| compound | space group | case | theory | volume [Å³ per atom] | measured |
|---|---|---|---|---|---|
| chalcopyrite AgAlTe2 | - | - | MACE-MPA-0 (machine-learned potential) | 32 | volume 29.31 Å³/atom (diffraction) |
| orthorhombic tridymite (SiO2) | C2221 | -0.75% biaxial strain in the (001) plane | non-SCC DFTB (tight binding) | 14 | unstrained SiO2 (C2221): volume 15.08 Å³/atom (diffraction) |
| rhombohedral ZrSiC2 | R3m | +4.5% biaxial strain in the (0001) plane | PBE | 14 | - |
| rhombohedral In3AlN4 | R3m | -3% biaxial strain in the (10-10) plane | GFN1-xTB (tight binding) | 16 | - |
| trigonal La2YLuO6 | P3m1 | -1% biaxial strain in the (0001) plane | PBEsol | 14 | - |
| orthorhombic Ba3SrSn4O12 | Pmm2 | -1.2% uniaxial strain along [100] | PBEsol | 14 | - |
| tetragonal La2ScFeO6 | P4/mmm | at 5 GPa | PBEsol | 12 | - |
| ZrWN2 | P-3m1 | - | PBE | 11 | - |
| hexagonal ZrTiN2 | P-6m2 | started as P-6m2 | PBE | 11 | - |
| monoclinic Cs3Cr2O2F7 | C2/c | - | PBE+U | 20 | - |
| orthorhombic LuVCd | Fmm2 | - | PBEsol | 20 | - |
| tetragonal La2FeAlO6 | P4/mmm | - | PET-OMat-S (machine-learned potential) | 11 | - |